Calculated properties

1. Ba2SnTiO6 (Fm-3m), +2% biaxial strain in the (001) plane: PBE average volume per atom 14.1 Å3/atom
2. 1T-SnSe$_2$ (#164): PBE+D3 average volume per atom 26.5 Å3/atom; vs expt.: volume = 25.74 Å³/atom (diffraction)
3. B20 CoSi (P213): GFN1-xTB (tight binding) average volume per atom 11.5 Å3/atom
4. chalcopyrite CuAlS$_2$: PBE average volume per atom 18.9 Å3/atom; vs expt.: volume = 18.57 Å³/atom (diffraction)
5. hexagonal close-packed Ta: PET-OMat-S (machine-learned potential) average volume per atom 18.8 Å3/atom; vs expt.: Ta (P-421m): volume = 18.41 Å³/atom (diffraction)
6. GdRuGa3 (Pm-3m): PBE+U average volume per atom 18.1 Å3/atom
7. orthorhombic Mg$_3$CO (#67): MACE-MPA-0 (machine-learned potential) average volume per atom 14.0 Å3/atom
8. LaCuSTe (P21/c), +0.75% biaxial strain in the (010) plane: PBE+D3 average volume per atom 23.7 Å3/atom; vs expt.: unstrained LaCuSTe (P21/c): volume = 23.46 Å³/atom (153 K, diffraction)
9. hexagonal LaRu$_3$SiSb (#187), +1.6% strain applied along the [1$\bar{1}$00] axis: PBEsol average volume per atom 18.2 Å3/atom
10. orthorhombic AgLiTa$_2$S$_6$ (#65), under 1.5 GPa: PBEsol average volume per atom 19.1 Å3/atom
11. tetragonal Ni$_3$IrGe$_2$Si$_2$ (#107), -3% strain applied along the [110] axis: PBE average volume per atom 13.1 Å3/atom
12. orthorhombic SmCo4Cd2 (No. 69): PBE average volume per atom 17.3 Å3/atom
13. HfVSi2 (Pmmm): PBEsol average volume per atom 14.8 Å3/atom
14. rhombohedral HfZrCSe (#160): SevenNet-0 (machine-learned potential) average volume per atom 16.4 Å3/atom
15. Sr2ZrRuO6 (I4/m), +0.8% uniaxial strain along [001]: PBEsol average volume per atom 12.8 Å3/atom
16. tetragonal SrZrCu$_4$Si$_4$ (#99): SevenNet-l3i5 (machine-learned potential) average volume per atom 15.9 Å3/atom
17. Y2ScInN4 (R3m): SevenNet-0+D3(BJ) (machine-learned potential) average volume per atom 13.2 Å3/atom
18. NiAl2 (I4/mmm), +0.5% biaxial strain in the (001) plane: RPBE average volume per atom 13.7 Å3/atom
19. orthorhombic FeCr$_3$C$_4$ (#47): PBE average volume per atom 8.5 Å3/atom
20. Y2ScBiO6 (R3): SevenNet-0 (machine-learned potential) average volume per atom 14.7 Å3/atom
21. orthorhombic HfZrO$_4$ (#65): SevenNet-l3i5 (machine-learned potential) average volume per atom 13.0 Å3/atom
22. orthorhombic PbSi$_2$Ge$_3$ (#21): PET-MAD-S 1.6 (machine-learned potential) average volume per atom 24.5 Å3/atom
23. orthorhombic LaCo$_2$NiIn$_6$ (#59): PBE average volume per atom 20.6 Å3/atom
24. W2MoO9 (Cmmm): PET-OMAD-S (machine-learned potential) average volume per atom 15.0 Å3/atom